First-principles data

| compound | space group | system | functional | remark | result | measured |
|---|---|---|---|---|---|---|
| SrCaCu2As2 | P-3m1 | +0.75% uniaxial strain along [0001] | r²SCAN | - | energy relative to the unstrained cell 0.284 meV/atom; uniaxial stress, positive in tension 0.594 GPa | - |
| PbSnZn2Te4 | C2/m | - | MS-PBEl | doubtful: it includes the strain energy of another functional's geometry | formation energy -0.2 eV/atom | - |
| intermetallic TiNiCo2 | P4/mmm | at 7.5 gigapascals | MACE-MPA-0 (machine-learned potential) | - | volume 11 Å³/atom | - |
| intermetallic TbAuCu4 | F-43m | constrained to the UAuCu4 lattice | PBEsol | - | mean distance to the nearest neighbour 2.614 Å; mean distance from the Tb site to its 16 nearest neighbours 2.944 Å | - |
| Zr8SiC3 | R-3m | - | r²SCAN | - | lattice constant a 6.739 Å; lattice constant c 17.36 Å; density 5.791 g/cm³; mean distance to the nearest neighbour 2.324 Å; shortest distance from Zr to its first shell of neighbours 2.295 Å; longest distance from Zr to its first shell of neighbours 2.544 Å | - |
| C24H16 | P21 | at 8 GPa | rVV10 | without LO-TO splitting | highest zone-center phonon 3223 cm-1 | - |
| intermetallic CoPd3 | P63/mmc | - | r2SCAN+rVV10 | - | magnetic moment 0.8 μB/atom | CoPd3 (alloy, Fm-3m): saturation moment per atom 0.85 μB (magnetic induction) |
| Sn4Se3Te | Pm | - | rev-vdW-DF2 | - | formation energy -0.4 eV/atom | - |
| Ga3Al5N4As4 | Cm | - | PET-MAD-S 1.6 (machine-learned potential) | - | volume 17 Å³/atom | - |
| intermetallic MgScBi | P4/nmm | - | LDA | - | volume 24 Å³/atom | - |
| NaK2NF6 | Fm-3m | - | LDA | - | electron effective mass 1.34 m_e | - |
| intermetallic Hf5Zr3Pt2Cu2 | Cm | - | PET-MAD-S 1.6 (machine-learned potential) | - | volume 19 Å³/atom | - |